* AuAg3Sn4 (C2/m): revTPSS density of states N(E) averaged over approximately E_F ± 0.2 eV 0.358 states/eV per atom
* monoclinic BaSrPd4Sb4 (C2/m): PBE density of states N(E) averaged over approximately E_F ± 0.2 eV 0.463 states/eV per atom
* orthorhombic Ca2AgSn (Amm2): PBE formation enthalpy -0.49 eV atom⁻¹
* tetragonal ZrNbN2 (P4/mmm), uniaxially strained by -1% along [001]: PET-OMat-S (machine-learned potential) atomic volume 11.5 Å³/atom
* trigonal SiGe (P-3m1): PET-MAD-S 1.6 (machine-learned potential) B_0 77 GPa
* FeCl2 (C2/m): LDA (remark: not the ground state) largest on-site spin moment 3.320 μB [experiment: FeCl2 (CdCl2 type, R-3m): ordered moment = 4.5 μB (for Fe, extrapolated to 0 K)]
* rhombohedral Li2TiWO6 (R3), at 6 gigapascals: PBE theoretical band-gap energy 3.63 eV
* trigonal AlB2As3 (P-3m1): PBE+D3(BJ) density of states N(E) averaged over approximately E_F ± 0.4 eV 0.347 states/eV per atom
* orthorhombic Cu2AlGaO4 (Imm2): LDA conduction-band effective mass 0.54 m_0
* ZnTe (F-43m), at 4 GPa: PET-OMat-S+D3(BJ) (machine-learned potential) atomic volume 26.3 Å³/atom [experiment: ZnTe (F-43m) at ambient pressure: volume = 28.22 Å³/atom (diffraction)]
* ZnGeAs2 (R3m): PBEsol atomic volume 22.6 Å³/atom [experiment: ZnGeAs2 (I-42d): volume = 22.40 Å³/atom (diffraction)]
* SnPtSSe3, 2D form: GLLB-SC theoretical band-gap energy 1.46 eV
* Sn3GeO8 (P2/m): r2SCAN+D3(BJ) conduction-band effective mass 0.30 m_0
* CoSi (F-43m): PBE atomic volume 16.5 Å³/atom
* trigonal TiSSe (P-3m1): revTPSS density of states N(E) averaged over approximately E_F ± 0.2 eV 0.258 states/eV per atom
* Zn2SSe (P3m1), -1% biaxial strain in the (0001) plane: PBEsol atomic volume 20.4 Å³/atom
* HgMgSe2 (P63mc): PBE+D3(BJ) (remark: doubtful: it includes the strain energy of another functional's geometry) relative energy E_rel (reference: P3m1 structure) 6.34 meV atom⁻¹
* LuVO3 (Imma): PBEsol density of states N(E) averaged over approximately E_F ± 0.2 eV 0.536 states/eV per atom, DOS spin polarization near E_F 99.38 %, largest on-site spin moment 1.729 μB [experiment: LuVO3 (distorted perovskite, Pnma): ordered moment = 1.18 μB (for V, 4.2 K, neutron diffraction)]
* tetragonal MgHgI4 (P-4m2), ε_biax = +1.5% in the (001) plane, all other strains zero: PBE+D3(BJ) mean nearest-neighbour distance 2.799 Å, smallest first-neighbour distance of iodine 2.757 Å, maximum distance from I to its first-shell neighbors 2.842 Å
* BaSrTi2O6 (Fm-3m): LAK (remark: doubtful: it includes the strain energy of another functional's geometry) formation enthalpy -3.47 eV atom⁻¹
* Pb3ZnSe4 (R-3m): GFN1-xTB (tight binding) minimum optical phonon frequency ω_min at the Γ point (imaginary modes negative) -32.81 cm⁻¹
* tetragonal LaYAl2O6 (I-42m), ε_biax = -0.5% in the (001) plane: HSE06@PBE theoretical band-gap energy 5.38 eV
* orthorhombic Zr2NbN3 (Immm), ε_biax = +2.4% in the (001) plane, all other strains zero: PBE density of states N(E) averaged over approximately E_F ± 0.2 eV 0.385 states/eV per atom, strain energy per atom 24.19 meV atom⁻¹, average in-plane stress (tensile positive) 13.24 GPa
* SnPbSSe, sheet: PET-MAD-S 1.6 (machine-learned potential) (remark: without LO-TO splitting) highest-frequency Γ mode without LO–TO splitting 269 cm⁻¹